{"compound": "WC-type niobium(III) nitride", "system": "-3% strain along the [11-20] axis, no transverse cell relaxation", "method": "AM05", "lowest zone-centre optic mode frequency (negative when imaginary) [cm⁻¹]": 551.5}
{"compound": "MgZnCd2STe3", "space_group": "Pm", "method": "PBEsol", "formation energy per atom [eV atom⁻¹]": -0.55}
{"compound": "LaLu5Bi2O6", "space_group": "Cm, No. 8", "method": "r²SCAN", "cell volume per atom [Å³ per atom]": 18.4}
{"compound": "NbPt3S6Se2", "space_group": "P3m1, No. 156", "method": "LDA", "near-Fermi-level density of states (DOS, window half-width ≈ 0.4 eV) [states/eV per atom]": 0.237}
{"compound": "Ca2PoTe", "space_group": "P4/mmm, No. 123", "method": "r²SCAN", "cell volume per atom [Å³ per atom]": 33.7}
{"compound": "rubidium dichloroiodate (RbICl2)", "space_group": "R-3m, No. 166", "method": "HSE03", "cell volume per atom [Å³ per atom]": 35.2}
{"compound": "Al3NPAs", "space_group": "Imm2", "system": "+0.5% uniaxial strain along [010]", "method": "PBEsol", "remark": "without LO-TO splitting", "highest Γ-point phonon frequency [cm⁻¹]": 505}
{"compound": "RhPt", "space_group": "P4/mmm, No. 123", "method": "rVV10", "ρ_0λ along c [10⁻¹⁶ Ω m²]": 3.280}
{"compound": "VPtS3Se", "space_group": "P3m1, No. 156", "method": "LDA", "cell volume per atom [Å³ per atom]": 17.4}
{"compound": "Ca2CuS3", "space_group": "Immm, No. 71", "method": "SevenNet-l3i5 (machine-learned potential)", "remark": "without LO-TO splitting", "highest Γ-point phonon frequency [cm⁻¹]": 291}
{"compound": "Ca3SiO", "space_group": "Imma, No. 74", "method": "PET-MAD-S 1.6 (machine-learned potential)", "lowest zone-centre optic mode frequency (negative when imaginary) [cm⁻¹]": -26.39}
{"compound": "BaBS3", "space_group": "P1, No. 1", "method": "PBEsol", "average electron effective mass [m_e]": 1.26}
{"compound": "Mg2Cd4S3Se3", "space_group": "P2/m, No. 10", "method": "r2SCAN+D3(BJ)", "remark": "doubtful: it includes the strain energy of another functional's geometry", "formation energy per atom [eV atom⁻¹]": -1.00}
{"compound": "NaTaSe2", "space_group": "P-6m2", "method": "r²SCAN", "cell volume per atom [Å³ per atom]": 20.3}
{"compound": "Ga2SbN2As", "space_group": "P3m1", "system": "on the lattice of Ga2AlN2As", "method": "LDA", "near-Fermi-level density of states (DOS, window half-width ≈ 0.2 eV) [states/eV per atom]": 0.309}
{"compound": "Zr4P2Se3S", "space_group": "Pm, No. 6", "method": "HSE06+D3(BJ)", "calculated E_gap [eV]": 0.00}
{"compound": "Ga7PBi6", "space_group": "I-4m2, No. 119", "method": "r²SCAN", "lowest zone-centre optic mode frequency (negative when imaginary) [cm⁻¹]": 27.63}
{"compound": "AgInTe2", "space_group": "R3m", "method": "r2SCAN+SOC", "near-Fermi-level density of states (DOS, window half-width ≈ 0.2 eV) [states/eV per atom]": 0.121}
{"compound": "CsKSe", "space_group": "P4_2/mmc, No. 131", "method": "revM11", "calculated minimum direct band gap [eV]": 6.079}
{"compound": "LiAu", "space_group": "P4/nmm", "system": "4 + 4 superlattice", "method": "r²SCAN", "theoretical density [g cm⁻³]": 9.572, "average nearest-neighbour interatomic distance [angstrom]": 2.657, "a [angstrom]": 3.414, "c [angstrom]": 12.14, "mean interatomic distance between lithium and its 8 nearest neighbouring atoms [angstrom]": 2.862, "mean interatomic distance between gold and its 8 nearest neighbouring atoms [angstrom]": 2.791}
{"compound": "Hf2In", "space_group": "P63/mmc", "method": "PBEsol", "cell volume per atom [Å³ per atom]": 21.0}
{"compound": "WTiC", "space_group": "P-3m1, No. 164", "method": "PET-MAD-S 1.6 (machine-learned potential)", "B_0 [GPa]": 212}
{"compound": "V2MoCu", "space_group": "Fm-3m, No. 225", "method": "r²SCAN", "formation energy per atom [eV atom⁻¹]": 0.10}
{"compound": "NiZnGe", "space_group": "P4/nmm, No. 129", "method": "PBEsol", "elastic constant C33 [GPa]": 242.3, "elastic constant C44 [GPa]": 33.37, "intraband plasma frequency ω_p (isotropic average) [eV]": 6.090, "ħω_p,ab [eV]": 6.054, "c-axis unscreened plasma energy [eV]": 6.162, "⟨ρλ⟩ (orientational average) [10⁻¹⁶ Ω m²]": 8.634}
{"compound": "BaAuZn2", "space_group": "R3m, No. 160", "system": "using the BaCuZn2 cell parameters", "method": "r²SCAN", "near-Fermi-level density of states (DOS, window half-width ≈ 0.2 eV) [states/eV per atom]": 0.501, "average electron speed at the Fermi level [10⁵ m/s]": 6.237, "intraband plasma frequency ω_p (isotropic average) [eV]": 5.418, "ħω_p,ab [eV]": 6.358, "c-axis unscreened plasma energy [eV]": 2.691, "⟨ρλ⟩ (orientational average) [10⁻¹⁶ Ω m²]": 13.79}
{"compound": "YIrP", "space_group": "P-62m, No. 189", "method": "PET-OMat-S (machine-learned potential)", "cell volume per atom [Å³ per atom]": 17.2}
{"compound": "In4Al4NAs7", "space_group": "R3m, No. 160", "method": "r²SCAN", "cell volume per atom [Å³ per atom]": 23.8}
{"compound": "WAlSe4", "space_group": "Cmmm, No. 65", "method": "r²SCAN", "near-Fermi-level density of states (DOS, window half-width ≈ 0.4 eV) [states/eV per atom]": 0.584, "highest zone-center phonon frequency of the computed cell [cm⁻¹]": 353.2}
{"compound": "A15 Cr3Pt", "method": "r²SCAN", "theoretical density [g cm⁻³]": 11.75, "average nearest-neighbour interatomic distance [angstrom]": 2.383, "a [angstrom]": 4.630, "average of the 14 shortest interatomic distances from the Cr site [angstrom]": 2.690, "experiment": "a = 4.712 Å (diffraction)"}
{"compound": "Cs2SeF2BrCl3", "space_group": "Fmm2, No. 42", "method": "rMS-RPBEl", "remark": "doubtful: the cell and its end members may not have kept one structure", "mixing enthalpy with respect to I4/mmm Cs2SeF2Cl4 and I4/mmm Cs2SeF2Br4 [meV/atom]": 1.740}
{"compound": "defect chalcopyrite zinc gallium telluride", "method": "r²SCAN", "cell volume per atom [Å³ per atom]": 30.8}
{"compound": "MgCN2", "space_group": "R-3m", "system": "+1% biaxial strain in the (11-20) plane, other dimensions held", "method": "HSE06", "calculated minimum direct band gap [eV]": 5.871, "E(ε) − E(0) [meV/atom]": 2.017, "mean in-plane stress (negative in compression) [GPa]": 3.190}